Relaxed structures from a DFT study of vanadium (V, which isn't a vacancy) on Ta's site in Ta3N5 (Cmcm)

They can include metastable forms and reference structures, such as a clean host or a free molecule. Learned potentials proposed many of the starting structures, and made any amorphous part.

A periodic cell (N50Ta29V), relaxed in r2SCAN with forces of up to 0.10 eV/Å left:
80
Lattice="0 -10.2616 0 0 0 10.2984 -9.6807 -5.1308 0" pbc="T T T"
Ta -7.756 -11.644 0.64
Ta -3.872 -11.636 0.621
Ta -9.677 -6.462 0.646
Ta -5.8 -6.504 0.62
Ta -1.912 -6.512 0.636
N -5.821 -12.229 0.771
N -7.745 -7.088 0.761
N -3.859 -7.099 0.776
N -0.001 -7.133 0.813
N -1.937 -1.958 0.762
N -7.757 -9.777 1.224
N -3.877 -9.784 1.224
N -5.815 -4.653 1.224
N -1.926 -4.647 1.224
N -0.005 -9.742 1.283
N -7.808 -12.729 2.573
Ta -3.866 -8.25 2.571
Ta -7.758 -8.241 2.568
V -0.035 -8.249 2.583
N -5.806 -7.585 2.571
N -1.876 -7.614 2.571
Ta -5.854 -3.119 2.571
Ta -1.955 -3.109 2.57
N -3.888 -2.451 2.572
N -0.007 -2.422 2.571
N -7.755 -9.776 3.923
N -3.868 -9.784 3.923
N -0.004 -9.741 3.864
N -5.806 -4.652 3.924
N -1.918 -4.647 3.921
N -0.004 -7.135 4.326
N -5.823 -12.229 4.37
N -7.747 -7.084 4.376
N -3.86 -7.099 4.364
N -1.938 -1.961 4.38
Ta -7.758 -11.642 4.501
Ta -3.875 -11.636 4.526
Ta -9.679 -6.466 4.505
Ta -5.805 -6.504 4.527
Ta -1.921 -6.509 4.515
Ta -9.679 -14.004 5.729
Ta -7.75 -8.897 5.76
Ta -3.869 -8.897 5.764
Ta -5.806 -3.764 5.764
Ta -1.922 -3.761 5.759
N -7.741 -13.413 5.896
N -9.673 -8.273 5.906
N -5.802 -8.292 5.904
N -1.93 -8.286 5.898
N -3.866 -3.164 5.906
N -9.677 -5.595 6.347
N -7.766 -10.749 6.364
N -3.878 -10.748 6.37
N -5.807 -5.615 6.371
N -1.912 -5.618 6.364
N -9.672 -12.967 7.721
N -5.806 -12.963 7.722
Ta -7.739 -12.275 7.721
Ta -3.858 -12.283 7.724
N -7.738 -7.82 7.722
N -3.858 -7.833 7.722
Ta -5.79 -7.151 7.723
Ta -9.664 -7.128 7.727
Ta -1.91 -7.147 7.725
N -1.923 -2.689 7.721
N -7.764 -10.749 9.079
N -3.869 -10.748 9.071
N -9.675 -5.596 9.093
N -5.796 -5.616 9.071
N -1.907 -5.619 9.078
N -7.742 -13.418 9.549
N -9.676 -8.28 9.536
N -5.803 -8.294 9.541
N -1.93 -8.286 9.55
N -3.867 -3.166 9.54
Ta -9.679 -14.003 9.721
Ta -7.753 -8.894 9.681
Ta -3.871 -8.896 9.679
Ta -5.809 -3.764 9.679
Ta -1.926 -3.764 9.683

A periodic cell (N50Ta29V, charge +2), relaxed in r2SCAN with forces of up to 0.57 eV/Å left:
80
Lattice="0 -10.2616 0 0 0 10.2984 -9.6807 -5.1308 0" pbc="T T T"
Ta -7.743 -11.67 0.649
Ta -3.865 -11.634 0.635
Ta -9.672 -6.564 0.649
Ta -5.804 -6.503 0.628
Ta -1.926 -6.537 0.644
N -0.001 -7.304 0.721
N -5.82 -12.227 0.763
N -7.736 -7.101 0.792
N -3.857 -7.099 0.766
N -1.942 -1.981 0.785
N -7.785 -9.802 1.218
N -3.872 -9.778 1.227
N -1.888 -4.673 1.218
N -5.817 -4.647 1.225
N -0.01 -9.94 1.85
N -7.803 -12.646 2.573
Ta -7.737 -8.281 2.573
Ta -3.863 -8.243 2.574
V -0.023 -8.198 2.571
N -5.788 -7.594 2.574
N -1.879 -7.519 2.574
Ta -1.959 -3.15 2.572
Ta -5.841 -3.112 2.574
N -3.897 -2.458 2.572
N -0.002 -2.513 2.573
N -0.004 -9.942 3.258
N -7.781 -9.802 3.931
N -3.861 -9.778 3.922
N -1.887 -4.673 3.93
N -5.813 -4.646 3.924
N -5.823 -12.227 4.381
N -0.002 -7.315 4.426
N -7.737 -7.1 4.353
N -3.858 -7.099 4.38
N -1.944 -1.979 4.356
Ta -7.748 -11.67 4.502
Ta -3.866 -11.635 4.515
Ta -9.675 -6.562 4.488
Ta -5.807 -6.502 4.522
Ta -1.927 -6.538 4.506
Ta -7.754 -8.897 5.755
Ta -3.897 -8.897 5.754
Ta -5.782 -3.764 5.757
Ta -1.929 -3.761 5.752
N -5.829 -8.291 5.913
N -9.677 -8.195 5.873
N -3.847 -3.161 5.91
N -7.712 -13.422 5.951
Ta 0 -8.719 5.961
N -1.964 -8.291 5.954
N -0.001 -0.389 6.207
N -7.765 -10.736 6.365
N -3.87 -10.741 6.363
N -5.808 -5.61 6.365
N -1.927 -5.605 6.363
N -9.678 -12.907 7.73
N -5.752 -12.908 7.724
Ta -7.599 -12.209 7.727
Ta -3.812 -12.245 7.724
N -7.795 -7.782 7.72
N -3.922 -7.786 7.725
Ta -5.846 -7.12 7.723
Ta -2.067 -7.081 7.726
Ta -9.669 -7.027 7.721
N -1.878 -2.65 7.722
N -7.755 -10.734 9.079
N -3.858 -10.741 9.082
N -5.804 -5.611 9.081
N -1.932 -5.604 9.08
N -9.679 -5.523 9.226
N -7.713 -13.423 9.501
Ta -0.003 -8.721 9.497
N -5.831 -8.292 9.534
N -1.965 -8.295 9.499
N -3.849 -3.163 9.537
N -9.678 -8.198 9.564
Ta -7.755 -8.896 9.692
Ta -3.901 -8.897 9.691
Ta -5.784 -3.765 9.688
Ta -1.934 -3.76 9.692

A periodic cell (N50Ta29V, charge +4), relaxed in r2SCAN with forces of up to 0.63 eV/Å left:
80
Lattice="0 -10.2616 0 0 0 10.2984 -9.6807 -5.1308 0" pbc="T T T"
Ta -7.737 -11.657 0.621
Ta -3.878 -11.629 0.637
Ta -9.675 -6.739 0.566
Ta -5.791 -6.496 0.627
Ta -1.933 -6.522 0.619
N -0.001 -7.292 0.691
N -5.83 -12.228 0.774
N -7.723 -7.08 0.806
N -3.847 -7.102 0.78
N -1.954 -1.956 0.8
N -7.777 -9.796 1.207
N -3.868 -9.776 1.228
N -1.903 -4.664 1.206
N -5.82 -4.645 1.227
N -0.011 -9.905 1.958
N -7.841 -12.652 2.574
Ta -7.731 -8.284 2.57
Ta -3.887 -8.241 2.573
V -0.016 -8.01 2.573
N -5.781 -7.612 2.573
N -1.835 -7.505 2.574
Ta -1.97 -3.156 2.571
Ta -5.824 -3.11 2.573
N -3.904 -2.479 2.571
N -0.002 -2.502 2.573
N -0.009 -9.909 3.185
N -7.771 -9.795 3.941
N -3.853 -9.777 3.919
N -1.896 -4.665 3.941
N -5.817 -4.645 3.922
N -7.724 -7.08 4.339
N -1.955 -1.959 4.345
N -5.831 -12.227 4.369
N -3.849 -7.102 4.365
Ta -7.741 -11.655 4.526
Ta -3.88 -11.629 4.511
N -0.002 -7.292 4.457
Ta -5.793 -6.497 4.522
Ta -1.935 -6.521 4.529
Ta -9.676 -6.738 4.577
Ta -7.714 -8.911 5.768
Ta -3.893 -8.901 5.751
Ta -5.786 -3.769 5.755
Ta -1.971 -3.773 5.768
N -7.712 -13.424 5.949
N -5.823 -8.287 5.908
N -1.964 -8.294 5.949
N -9.676 -8.225 5.866
N -3.855 -3.159 5.907
Ta 0 -8.718 5.982
N 0.001 -0.4 6.194
N -7.742 -10.739 6.373
N -3.884 -10.743 6.358
N -5.792 -5.611 6.362
N -1.955 -5.606 6.374
N -5.745 -12.914 7.724
Ta -7.584 -12.233 7.725
Ta -3.812 -12.23 7.723
N -7.808 -7.775 7.722
N -3.928 -7.792 7.724
N 0 -7.773 7.723
Ta -5.845 -7.107 7.723
Ta -2.08 -7.1 7.723
Ta -9.668 -6.977 7.721
N -1.865 -2.645 7.723
N -7.732 -10.739 9.072
N -3.871 -10.743 9.085
N -5.79 -5.612 9.082
N -1.948 -5.607 9.071
N -9.678 -5.531 9.247
N -7.713 -13.425 9.498
Ta -0.003 -8.718 9.462
N -5.824 -8.287 9.539
N -1.964 -8.294 9.5
N -3.857 -3.16 9.54
N -9.677 -8.226 9.578
Ta -7.715 -8.909 9.677
Ta -3.895 -8.901 9.692
Ta -5.789 -3.771 9.69
Ta -1.974 -3.773 9.674

A periodic cell (N50Ta29V, charge -2, atomic moments summing to 1.8 μB), relaxed in r2SCAN with forces of up to 0.13 eV/Å left:
80
Lattice="0 -10.2616 0 0 0 10.2984 -9.6807 -5.1308 0" pbc="T T T"
Ta -3.865 -11.633 0.619
Ta -9.675 -6.465 0.628
Ta -5.805 -6.502 0.623
N -9.679 -12.202 0.723
N -5.799 -12.238 0.749
Ta -7.768 -11.656 0.658
N -3.881 -7.108 0.744
Ta -1.9 -6.528 0.659
N -7.744 -7.098 0.755
N -1.934 -1.964 0.761
N -9.668 -14.91 1.223
N -7.742 -9.778 1.226
N -3.873 -9.78 1.225
N -5.807 -4.649 1.225
N -1.94 -4.649 1.225
N -7.727 -12.659 2.573
V -0.015 -8.272 2.573
Ta -7.759 -8.241 2.571
Ta -3.855 -8.232 2.571
N -5.807 -7.548 2.572
N -1.952 -7.539 2.572
Ta -5.841 -3.099 2.571
Ta -1.942 -3.109 2.571
N 0 -2.457 2.57
N -3.873 -2.418 2.572
N -9.68 -14.911 3.922
N -7.735 -9.776 3.919
N -3.872 -9.779 3.922
N -5.809 -4.648 3.922
N -1.948 -4.647 3.919
N -5.799 -12.238 4.394
N -7.745 -7.097 4.384
N -3.883 -7.108 4.398
N -0.001 -7.069 4.418
N -1.935 -1.967 4.382
Ta -7.772 -11.656 4.487
Ta -3.869 -11.633 4.526
Ta -9.678 -6.466 4.524
Ta -5.808 -6.501 4.524
Ta -1.906 -6.523 4.491
Ta 0 -8.882 5.704
Ta -7.751 -8.91 5.759
Ta -3.872 -8.887 5.762
Ta -5.807 -3.759 5.763
Ta -1.929 -3.779 5.76
N -7.737 -13.422 5.903
N -9.678 -8.309 5.916
N -5.81 -8.296 5.914
N -1.938 -8.292 5.906
N -3.865 -3.164 5.911
N -7.736 -10.748 6.37
N -3.872 -10.744 6.372
N -5.805 -5.613 6.373
N -1.943 -5.618 6.369
N 0 -0.476 6.376
N -5.802 -12.964 7.722
N -9.675 -12.934 7.723
Ta -7.745 -12.273 7.723
Ta -3.855 -12.281 7.723
N -7.742 -7.82 7.723
N -3.87 -7.835 7.723
Ta -5.8 -7.153 7.724
Ta -9.67 -7.142 7.724
Ta -1.908 -7.146 7.725
N -1.933 -2.691 7.72
N -7.732 -10.749 9.073
N -3.871 -10.744 9.069
N -5.804 -5.613 9.07
N -1.943 -5.618 9.072
N -0.007 -0.479 9.07
N -7.737 -13.425 9.54
N -5.811 -8.298 9.533
N -1.938 -8.293 9.541
N -3.865 -3.166 9.535
N 0.001 -3.18 9.529
Ta -7.756 -8.908 9.682
Ta -3.876 -8.886 9.68
Ta -0.001 -8.883 9.733
Ta -5.81 -3.759 9.68
Ta -1.931 -3.781 9.684

A periodic cell (N50Ta29V, charge -4), relaxed in r2SCAN with forces of up to 0.17 eV/Å left:
80
Lattice="0 -10.2616 0 0 0 10.2984 -9.6807 -5.1308 0" pbc="T T T"
Ta -3.868 -11.642 0.616
Ta -5.796 -6.509 0.626
N -9.678 -12.211 0.705
N -5.795 -12.249 0.734
Ta -7.773 -11.676 0.651
N -7.744 -7.097 0.749
N -3.884 -7.116 0.724
Ta -1.885 -6.548 0.656
Ta -9.672 -6.437 0.652
N -1.928 -1.963 0.762
N -9.644 -14.875 1.248
N -7.751 -9.791 1.223
N -3.875 -9.786 1.221
N -1.929 -4.659 1.221
N -5.784 -4.65 1.219
N -7.733 -12.673 2.572
Ta -7.772 -8.241 2.565
Ta -3.858 -8.234 2.569
N -9.68 -7.612 2.554
N -1.948 -7.562 2.57
N -5.812 -7.539 2.563
Ta -5.833 -3.092 2.568
Ta -1.933 -3.108 2.569
N -3.864 -2.408 2.566
V -0.011 -8.238 2.663
N -0.044 -9.788 3.803
N -7.734 -9.781 3.908
N -3.898 -9.789 3.909
N -5.821 -4.655 3.908
N -1.975 -4.657 3.902
N -5.779 -12.255 4.406
Ta -7.765 -11.673 4.449
N -7.753 -7.088 4.384
N -3.899 -7.12 4.412
Ta -1.905 -6.538 4.446
N -1.921 -1.969 4.385
N -9.679 -12.129 4.495
Ta -3.866 -11.644 4.525
Ta -5.811 -6.509 4.52
Ta -9.676 -6.443 4.57
Ta -0.002 -8.899 5.605
Ta -7.759 -8.935 5.752
Ta -3.877 -8.893 5.752
Ta -5.805 -3.763 5.75
Ta -1.933 -3.803 5.752
N -7.745 -13.437 5.881
N -9.679 -8.364 5.907
N -5.815 -8.306 5.906
N -1.938 -8.323 5.881
N -3.863 -3.18 5.91
N -7.683 -10.757 6.371
N -3.861 -10.752 6.371
N -9.637 -5.593 6.428
N -5.791 -5.621 6.37
N -1.969 -5.634 6.363
N -5.801 -12.987 7.711
N -9.678 -12.922 7.733
Ta -7.749 -12.283 7.7
Ta -3.852 -12.294 7.717
N -3.876 -7.861 7.713
N -7.742 -7.83 7.718
Ta -5.802 -7.166 7.716
Ta -1.893 -7.152 7.7
Ta -9.671 -7.141 7.692
N -1.931 -2.699 7.711
N -7.729 -10.76 9.065
N -3.881 -10.751 9.061
N -5.811 -5.621 9.063
N -1.948 -5.629 9.063
N -0.04 -0.488 9.091
N -7.734 -13.439 9.528
N -9.678 -8.321 9.534
N -5.817 -8.305 9.528
N -1.944 -8.302 9.533
N -3.856 -3.173 9.528
Ta -7.773 -8.917 9.68
Ta -3.879 -8.889 9.672
Ta -0.001 -8.893 9.719
Ta -5.81 -3.763 9.67
Ta -1.923 -3.792 9.682

A periodic cell (N50Ta29V, charge -4, atomic moments summing to 1.8 μB), relaxed in r2SCAN with forces of up to 0.19 eV/Å left:
80
Lattice="0 -10.2616 0 0 0 10.2984 -9.6807 -5.1308 0" pbc="T T T"
Ta -3.861 -11.637 0.621
Ta -9.672 -6.457 0.623
Ta -5.8 -6.497 0.618
N -5.789 -12.239 0.747
Ta -7.766 -11.665 0.662
N -3.891 -7.115 0.732
N -0.001 -7.055 0.721
Ta -1.899 -6.531 0.673
N -7.738 -7.098 0.76
N -1.926 -1.961 0.763
N -9.68 -14.91 1.223
N -7.734 -9.781 1.227
N -3.868 -9.781 1.227
N -5.808 -4.645 1.227
N -1.937 -4.648 1.225
N -7.701 -12.63 2.573
Ta -7.762 -8.234 2.571
Ta -3.864 -8.233 2.578
V -0.003 -8.247 2.588
N -9.675 -7.594 2.567
N -5.809 -7.527 2.573
N -1.99 -7.498 2.572
Ta -5.834 -3.091 2.575
Ta -1.938 -3.103 2.572
N -3.861 -2.41 2.57
N -7.737 -9.778 3.917
N -3.888 -9.781 3.921
N -0.001 -9.792 3.91
N -5.814 -4.644 3.922
N -1.961 -4.644 3.917
N -5.788 -12.238 4.402
N -7.742 -7.099 4.384
N -3.892 -7.113 4.417
N -0.003 -7.042 4.434
N -1.927 -1.961 4.376
Ta -7.766 -11.66 4.477
Ta -3.867 -11.635 4.531
Ta -9.676 -6.466 4.54
Ta -5.806 -6.496 4.521
Ta -1.906 -6.522 4.476
Ta -9.678 -14.012 5.669
Ta -7.76 -8.919 5.762
Ta -3.877 -8.889 5.767
Ta -5.802 -3.755 5.769
Ta -1.934 -3.783 5.765
N -7.744 -13.426 5.893
N -9.674 -8.316 5.903
N -5.814 -8.297 5.91
N -1.944 -8.298 5.899
N -3.86 -3.168 5.902
N -7.718 -10.752 6.377
N -3.861 -10.75 6.378
N -9.672 -5.607 6.386
N -5.807 -5.612 6.379
N -1.941 -5.618 6.373
N -5.806 -12.972 7.723
Ta -7.744 -12.287 7.716
Ta -3.85 -12.293 7.726
N -3.878 -7.853 7.72
N -7.741 -7.836 7.728
N -0.003 -7.805 7.723
Ta -5.813 -7.158 7.721
Ta -1.903 -7.153 7.718
Ta -9.674 -7.143 7.717
N -1.928 -2.703 7.724
N -7.733 -10.754 9.067
N -3.874 -10.749 9.067
N -9.676 -5.61 9.063
N -5.807 -5.61 9.067
N -1.955 -5.622 9.067
N -7.742 -13.421 9.545
N -9.675 -8.316 9.541
N -5.814 -8.301 9.533
N -1.945 -8.292 9.538
N -3.86 -3.166 9.547
Ta -7.763 -8.917 9.681
Ta -3.877 -8.885 9.683
Ta 0 -8.885 9.742
Ta -1.933 -3.788 9.675
Ta -5.81 -3.75 9.681

A periodic cell (N50Ta29V, charge -3, atomic moments summing to 2.6 μB), relaxed in r2SCAN with forces of up to 0.20 eV/Å left:
80
Lattice="0 -10.2616 0 0 0 10.2984 -9.6807 -5.1308 0" pbc="T T T"
Ta -3.861 -11.632 0.617
Ta -9.676 -6.459 0.626
Ta -5.806 -6.501 0.624
N -9.678 -12.186 0.716
N -5.791 -12.24 0.74
Ta -7.767 -11.658 0.663
N -3.887 -7.112 0.734
Ta -1.901 -6.531 0.672
N -7.743 -7.101 0.756
N -1.933 -1.964 0.757
N -9.674 -14.912 1.226
N -7.733 -9.778 1.227
N -3.869 -9.78 1.224
N -5.807 -4.647 1.225
N -1.942 -4.647 1.227
N -7.696 -12.629 2.573
V -0.001 -8.253 2.583
Ta -7.764 -8.235 2.571
Ta -3.861 -8.232 2.574
N -5.809 -7.531 2.572
N -1.985 -7.501 2.571
Ta -5.834 -3.094 2.572
Ta -1.941 -3.105 2.572
N 0 -2.463 2.57
N -3.865 -2.408 2.57
N -9.679 -14.922 3.912
N -7.733 -9.777 3.916
N -3.883 -9.781 3.921
N -5.809 -4.647 3.921
N -1.956 -4.645 3.917
N -5.792 -12.24 4.405
N -7.744 -7.101 4.387
N -3.889 -7.111 4.409
N -0.001 -7.046 4.434
N -1.935 -1.964 4.386
Ta -7.77 -11.656 4.481
Ta -3.867 -11.631 4.529
Ta -5.811 -6.5 4.523
Ta -1.908 -6.525 4.476
Ta 0 -1.335 4.536
Ta 0 -8.889 5.677
Ta -7.75 -8.915 5.756
Ta -3.872 -8.888 5.762
Ta -5.806 -3.761 5.76
Ta -1.928 -3.787 5.759
N -7.738 -13.425 5.898
N -9.677 -8.32 5.918
N -5.812 -8.299 5.915
N -1.938 -8.296 5.901
N -3.862 -3.169 5.913
N -7.724 -10.749 6.373
N -3.864 -10.745 6.376
N -9.676 -5.608 6.387
N -5.811 -5.614 6.377
N -1.951 -5.62 6.372
N -5.803 -12.968 7.721
N -9.677 -12.933 7.724
Ta -7.748 -12.277 7.719
Ta -3.85 -12.284 7.723
N -7.742 -7.834 7.724
N -3.873 -7.845 7.723
Ta -5.804 -7.155 7.723
Ta -9.666 -7.141 7.721
Ta -1.904 -7.149 7.721
N -1.933 -2.701 7.722
N -7.73 -10.75 9.07
N -3.872 -10.745 9.065
N -9.677 -5.611 9.065
N -5.811 -5.614 9.068
N -1.954 -5.621 9.071
N -7.737 -13.423 9.542
N -5.814 -8.3 9.531
N -1.94 -8.293 9.541
N -3.864 -3.168 9.532
N 0 -3.187 9.528
Ta -7.758 -8.913 9.683
Ta -3.878 -8.886 9.681
Ta -0.004 -8.89 9.745
Ta -5.812 -3.759 9.683
Ta -1.931 -3.788 9.683

A periodic cell (N50Ta29V, charge -1, atomic moments summing to 0.9 μB), relaxed in r2SCAN with forces of up to 0.27 eV/Å left:
80
Lattice="0 -10.2616 0 0 0 10.2984 -9.6807 -5.1308 0" pbc="T T T"
Ta -3.87 -11.635 0.62
Ta -9.68 -6.468 0.636
Ta -5.806 -6.502 0.623
Ta -7.757 -11.649 0.652
Ta -1.917 -6.519 0.652
N -5.81 -12.232 0.757
N -7.747 -7.095 0.758
N -3.873 -7.102 0.756
N -0.001 -7.121 0.79
N -1.935 -1.962 0.76
N -7.75 -9.779 1.227
N -3.869 -9.781 1.225
N -5.817 -4.649 1.225
N -1.936 -4.648 1.227
N 0 -9.758 1.266
N -7.764 -12.694 2.572
V -0.016 -8.253 2.573
Ta -7.753 -8.236 2.571
Ta -3.849 -8.239 2.571
N -5.807 -7.563 2.572
N -1.921 -7.571 2.572
Ta -5.851 -3.107 2.572
Ta -1.951 -3.105 2.572
N -3.881 -2.43 2.572
N -0.005 -2.428 2.572
N -7.746 -9.779 3.919
N -3.866 -9.781 3.921
N -0.003 -9.759 3.881
N -5.813 -4.648 3.923
N -1.932 -4.648 3.919
N -0.004 -7.124 4.346
N -5.811 -12.232 4.386
N -7.748 -7.095 4.381
N -3.875 -7.102 4.386
N -1.936 -1.964 4.382
Ta -7.76 -11.649 4.495
Ta -3.872 -11.634 4.527
Ta -5.808 -6.502 4.524
Ta -1.92 -6.517 4.496
Ta -0.001 -1.336 4.514
Ta -9.678 -14.008 5.714
Ta -7.751 -8.903 5.759
Ta -3.869 -8.892 5.762
Ta -5.807 -3.761 5.764
Ta -1.925 -3.771 5.76
N -7.74 -13.419 5.901
N -9.675 -8.29 5.914
N -5.807 -8.295 5.91
N -1.932 -8.289 5.903
N -3.864 -3.166 5.91
N -7.757 -10.75 6.363
N -3.874 -10.745 6.372
N -9.678 -5.6 6.355
N -5.806 -5.614 6.371
N -1.925 -5.62 6.362
N -9.673 -12.957 7.721
N -5.803 -12.961 7.722
Ta -7.74 -12.277 7.722
Ta -3.854 -12.282 7.723
N -7.739 -7.819 7.724
N -3.862 -7.831 7.723
Ta -5.793 -7.151 7.723
Ta -9.664 -7.132 7.726
Ta -1.909 -7.148 7.723
N -1.925 -2.688 7.722
N -7.75 -10.751 9.078
N -3.869 -10.745 9.07
N -9.677 -5.601 9.087
N -5.801 -5.615 9.071
N -1.919 -5.621 9.079
N -7.741 -13.421 9.544
N -9.677 -8.292 9.533
N -5.807 -8.296 9.537
N -1.933 -8.29 9.544
N -3.865 -3.167 9.536
Ta -7.753 -8.902 9.682
Ta -3.872 -8.892 9.68
Ta 0 -8.876 9.73
Ta -5.81 -3.761 9.679
Ta -1.929 -3.773 9.682

A periodic cell (N50Ta29V, charge +1, atomic moments summing to 0.9 μB), relaxed in r2SCAN with forces of up to 0.26 eV/Å left:
80
Lattice="0 -10.2616 0 0 0 10.2984 -9.6807 -5.1308 0" pbc="T T T"
Ta -3.86 -11.635 0.633
Ta -5.812 -6.504 0.63
Ta -7.744 -11.672 0.653
N -0.002 -7.288 0.709
Ta -9.675 -6.517 0.675
Ta -1.931 -6.54 0.65
N -5.813 -12.23 0.751
N -7.736 -7.115 0.787
N -3.867 -7.101 0.753
N -1.943 -1.989 0.783
N -7.778 -9.806 1.22
N -3.871 -9.776 1.227
N -1.896 -4.675 1.219
N -5.814 -4.646 1.225
N -0.007 -9.985 1.855
N -7.771 -12.635 2.571
Ta -7.74 -8.274 2.575
Ta -3.853 -8.235 2.574
V -0.009 -8.188 2.571
N -5.785 -7.582 2.574
N -1.906 -7.506 2.573
Ta -5.842 -3.106 2.573
Ta -1.952 -3.142 2.574
N -0.001 -2.536 2.573
N -3.895 -2.443 2.573
N -9.678 -15.12 3.279
N -7.776 -9.806 3.927
N -3.863 -9.776 3.921
N -1.905 -4.674 3.926
N -5.816 -4.644 3.924
N -5.815 -12.23 4.391
N -0.003 -7.291 4.435
N -7.735 -7.116 4.357
N -3.868 -7.101 4.391
N -1.943 -1.986 4.359
Ta -7.747 -11.67 4.498
Ta -3.86 -11.636 4.515
Ta -9.674 -6.51 4.47
Ta -5.814 -6.502 4.519
Ta -1.931 -6.537 4.498
Ta -7.763 -8.893 5.752
Ta -3.9 -8.893 5.752
Ta -5.782 -3.763 5.757
Ta -1.922 -3.76 5.752
Ta -0.001 -8.719 5.942
N -5.831 -8.293 5.918
N -9.677 -8.207 5.891
N -3.846 -3.161 5.911
N -7.709 -13.428 5.954
N -1.967 -8.294 5.957
N -0.002 -0.392 6.215
N -7.758 -10.737 6.362
N -3.867 -10.739 6.364
N -5.807 -5.609 6.366
N -1.926 -5.607 6.361
N -9.677 -12.913 7.725
N -5.751 -12.907 7.724
Ta -7.602 -12.208 7.726
Ta -3.811 -12.244 7.723
N -7.79 -7.781 7.721
N -3.923 -7.782 7.725
Ta -5.847 -7.121 7.723
Ta -2.066 -7.082 7.726
Ta -9.669 -7.043 7.723
N -1.885 -2.652 7.721
N -7.752 -10.735 9.078
N -3.858 -10.739 9.079
N -5.808 -5.61 9.081
N -1.938 -5.604 9.079
N -0.004 -0.392 9.228
N -7.71 -13.429 9.496
Ta -0.003 -8.72 9.507
N -5.834 -8.296 9.53
N -1.969 -8.297 9.492
N -9.678 -8.208 9.55
N -3.847 -3.162 9.535
Ta -7.763 -8.894 9.697
Ta -3.904 -8.894 9.691
Ta -5.783 -3.763 9.687
Ta -1.926 -3.76 9.697

A periodic cell (N50Ta29V, charge +3, atomic moments summing to 0.7 μB), relaxed in r2SCAN with forces of up to 1.15 eV/Å left:
80
Lattice="0 -10.2616 0 0 0 10.2984 -9.6807 -5.1308 0" pbc="T T T"
Ta -7.742 -11.666 0.636
Ta -3.875 -11.635 0.636
Ta -9.674 -6.659 0.603
Ta -5.795 -6.503 0.627
Ta -1.928 -6.534 0.633
N 0 -7.309 0.708
N -5.826 -12.231 0.768
N -7.728 -7.094 0.798
N -3.851 -7.104 0.771
N -1.948 -1.971 0.792
N -7.785 -9.802 1.214
N -3.872 -9.781 1.227
N -1.891 -4.672 1.214
N -5.818 -4.649 1.226
N -0.008 -9.926 1.912
N -7.82 -12.648 2.573
Ta -7.728 -8.284 2.572
Ta -3.869 -8.246 2.573
V -0.018 -8.12 2.573
N -5.782 -7.603 2.574
N -1.86 -7.507 2.574
Ta -1.967 -3.155 2.572
Ta -5.837 -3.115 2.574
N -3.901 -2.47 2.573
N -0.002 -2.503 2.573
N -0.003 -9.936 3.24
N -7.779 -9.801 3.934
N -3.858 -9.781 3.92
N -1.887 -4.672 3.935
N -5.815 -4.649 3.924
N -7.73 -7.097 4.349
N -5.828 -12.231 4.376
N -0.001 -7.307 4.438
N -3.853 -7.105 4.373
N -1.95 -1.974 4.354
Ta -7.746 -11.664 4.514
Ta -3.876 -11.635 4.514
Ta -9.676 -6.654 4.53
Ta -5.798 -6.504 4.522
Ta -1.93 -6.532 4.516
Ta -7.735 -8.906 5.76
Ta -3.895 -8.904 5.753
Ta -5.784 -3.771 5.757
Ta -1.949 -3.77 5.759
N -5.825 -8.293 5.911
N -9.677 -8.209 5.869
N -3.851 -3.163 5.91
N -7.713 -13.427 5.951
Ta 0 -8.724 5.967
N -1.962 -8.296 5.952
N 0.001 -0.399 6.206
N -7.752 -10.739 6.368
N -3.875 -10.746 6.362
N -5.802 -5.615 6.364
N -1.946 -5.607 6.368
N -9.678 -12.901 7.722
N -5.747 -12.916 7.724
Ta -7.589 -12.22 7.725
Ta -3.813 -12.243 7.724
N -7.801 -7.779 7.722
N -3.925 -7.794 7.724
Ta -5.845 -7.119 7.722
Ta -2.076 -7.09 7.723
Ta -9.668 -7.009 7.717
N -1.871 -2.649 7.724
N -7.742 -10.737 9.076
N -3.862 -10.746 9.085
N -5.797 -5.615 9.082
N -1.941 -5.607 9.076
N -9.678 -5.527 9.236
N -7.714 -13.427 9.498
Ta -0.003 -8.723 9.475
N -5.827 -8.293 9.537
N -1.963 -8.297 9.496
N -3.852 -3.166 9.539
N -9.677 -8.209 9.578
Ta -7.734 -8.905 9.686
Ta -3.898 -8.902 9.69
Ta -5.786 -3.772 9.688
Ta -1.954 -3.771 9.685
